Calculated properties

BaLaNi<sub>2</sub>As<sub>2</sub> in P-3m1, no. 164
functional: AM05
E<sub>f</sub>: -0.88 eV/atom

BaZn in Pm-3m, no. 221
functional: PBEsol
N(E) within ~0.4 eV of E<sub>F</sub>: 0.810 states/eV per atom
orientationally averaged unscreened plasma frequency: 5.081 eV
directionally averaged resistivity–mean free path product: 12.89 10⁻¹⁶ Ω m²

SnGe3Se4 in Cm
functional: LDA
enthalpy of mixing ΔH<sub>mix</sub> from the I4/m end members GeSe and SnSe: 3.480 meV per atom
G<sub>VRH</sub>: 7.90 GPa
Young's modulus E in the Hill approximation: 21.16 GPa
frequency of the highest optical mode at Γ in the computed cell: 241.4 cm^-1
Poisson's ratio from the Hill-averaged bulk and shear moduli: 0.339

Ti<sub>3</sub>Ga in I4/mmm, no. 139
functional: PBEsol
electron-phonon resistivity at 300 K: 41.1 uOhm cm

ZrTiAg in I4mm, +2% uniaxial strain along [100], other dimensions held
functional: PBEsol
N(E) within ~0.2 eV of E<sub>F</sub>: 0.704 states/eV per atom
avg. Fermi velocity v<sub>F</sub>: 3.222 10⁵ m/s
energy relative to the unstrained structure: 3.777 meV per atom
tension-positive uniaxial stress: 3.314 GPa

BaAg<sub>2</sub>Sn in R-3m, no. 166
functional: PBEsol
calculated E<sub>gap</sub>: 0.00 eV

Ta2Mo2S7Se in P3m1
functional: HSE06+D3(BJ)
N(E) within ~0.4 eV of E<sub>F</sub>: 0.275 states/eV per atom

Zn<sub>3</sub>Cu in P6<sub>3</sub>/mmc, no. 194
functional: HSE06
N(E) within ~0.2 eV of E<sub>F</sub>: 0.163 states/eV per atom

Hf2Zr2Al3 in P6/mmm
functional: r²SCAN
lattice parameter along the a axis: 5.384 Å
unit-cell parameter c: 5.419 Å
ρ: 7.573 g/cm3
average distance from each atom to its closest neighbor: 2.792 Å

NbRuZn in P6<sub>3</sub>/mmc, no. 194
functional: r²SCAN
E<sub>f</sub>: 0.11 eV/atom

Ge<sub>4</sub>Sn<sub>2</sub>S<sub>4</sub>TeSe in Cm, no. 8, -1.5% biaxial strain in the (001) plane, other dimensions held
functional: PBEsol
energy relative to the unstrained structure: 4.240 meV per atom
mean biaxial stress (tension positive): -2.129 GPa

LiLa<sub>2</sub>AuO<sub>2</sub>Se<sub>2</sub> in P-4m2, no. 115, +0.8% biaxial strain in the (001) plane
functional: vdW-DF-C09
mean atomic volume: 19.1 Å3/atom

Mo<sub>2</sub>IrNi in P4/mmm, no. 123
functional: r²SCAN
mean atomic volume: 13.9 Å3/atom

Nb<sub>2</sub>TiSnS<sub>8</sub> in P-1, no. 2, -1.5% uniaxial strain along [001]
functional: rVV10
remark: without LO-TO splitting
highest phonon wavenumber at q = 0 (without LO–TO splitting): 325 cm^-1

HgBeZn₂S₂Se₂ in P2, [001]–[010] shear strain: +4.5%
functional: HSE06
calculated E<sub>gap</sub>: 2.06 eV

NbTa<sub>2</sub>W<sub>3</sub> in Cmm2, no. 35
functional: r²SCAN
electron-phonon interaction constant lambda: 0.528
mean free path of electrons at 300 K: 7.767 nm

Ba<sub>4</sub>HfGe<sub>3</sub>O<sub>12</sub> in P4/mmm, no. 123
functional: WC
remark: doubtful: it includes the strain energy of another functional's geometry
E<sub>f</sub>: -2.63 eV/atom

ZnPbSn<sub>2</sub>S<sub>2</sub>Se<sub>2</sub> in P2/m, no. 10
functional: HSE06
mean atomic volume: 24.9 Å3/atom

baddeleyite-type NbNO in P21/c, +0.5% biaxial strain in the (010) plane
functional: r²SCAN
calculated minimum vertical band gap: 2.191 eV
experiment: NbNO (P21/c): band gap = 2.1 eV (film)

α-cristobalite silica, +1% biaxial strain in the (100) plane
functional: HSE06
calculated E<sub>gap</sub>: 7.37 eV
experiment: unstrained SiO2 (phase not stated): band gap = 9.0 eV (indirect)

CuAg in P-3m1, no. 164
functional: optPBE-vdW
N(E) within ~0.2 eV of E<sub>F</sub>: 0.299 states/eV per atom
G<sub>VRH</sub>: 30.60 GPa
Young's modulus E in the Hill approximation: 83.40 GPa
elastic stiffness constant C<sub>11</sub>: 146.8 GPa
elastic stiffness constant C<sub>12</sub>: 89.25 GPa
elastic stiffness constant C<sub>13</sub>: 69.36 GPa

FePt2Ni in P4/mmm, +1% biaxial strain in the (001) plane
functional: HSE06
N(E) within ~0.2 eV of E<sub>F</sub>: 0.244 states/eV per atom
degree of spin polarisation around E<sub>F</sub>: -38.74 %
highest spin moment of any atom: 3.761 Bohr magnetons
energy relative to the unstrained structure: 2.628 meV per atom
mean biaxial stress (tension positive): 3.065 GPa

Ag2In2Se3S in Pm, -1% uniaxial strain along [010]
functional: r²SCAN
remark: without LO-TO splitting
highest phonon wavenumber at q = 0 (without LO–TO splitting): 343 cm^-1

CrAl<sub>2</sub>Ga<sub>2</sub> in Fmmm, no. 69
functional: LDA
remark: doubtful: the cell and its end members may not have kept one structure
enthalpy of mixing ΔH<sub>mix</sub> from the Im-3m end members CrGa<sub>4</sub> and CrAl<sub>4</sub>: -7.111 meV per atom

HfCu<sub>4</sub>ZnAl<sub>2</sub> in P4/mmm, no. 123
functional: MACE-MPA-0 (machine-learned potential)
remark: without LO-TO splitting
highest phonon wavenumber at q = 0 (without LO–TO splitting): 276 cm^-1

In<sub>2</sub>SiO in R-3m, no. 166
functional: r²SCAN
mean atomic volume: 19.1 Å3/atom

Au<sub>2</sub>Cu<sub>3</sub> in I4/mmm, no. 139
functional: HSE06
remark: doubtful: the cell is unstable against strain in DFT
elastic stiffness constant C<sub>44</sub>: 70.92 GPa
Poisson's ratio from the Hill-averaged bulk and shear moduli: 0.413

ScAl<sub>2</sub>CNO in R-3m, no. 166, -3% uniaxial strain along [11-20]
functional: PBEsol
remark: without LO-TO splitting
highest phonon wavenumber at q = 0 (without LO–TO splitting): 720 cm^-1

ZrNiGe<sub>2</sub> in P4/nmm, no. 129
functional: HSE06
calculated E<sub>gap</sub>: 0.00 eV

Mg2Hg4SeS5 in Cm
functional: PBEsol
remark: doubtful: it relaxed to a cell whose proportions differ from the given one's by over 8%
isotropic aggregate V<sub>P</sub>: 3.598 km s⁻¹
transverse sound velocity v<sub>t</sub> of the polycrystalline aggregate: 1.623 km s⁻¹
Debye temperature Θ<sub>D</sub> from the average sound velocity: 186.6 K

YPdCu<sub>4</sub> in R3m, no. 160
functional: MACE-MPA-0 (machine-learned potential)
remark: without LO-TO splitting
highest phonon wavenumber at q = 0 (without LO–TO splitting): 272 cm^-1

Rb2TeO3 in P321
functional: PBEsol
remark: without LO-TO splitting
highest phonon wavenumber at q = 0 (without LO–TO splitting): 745 cm^-1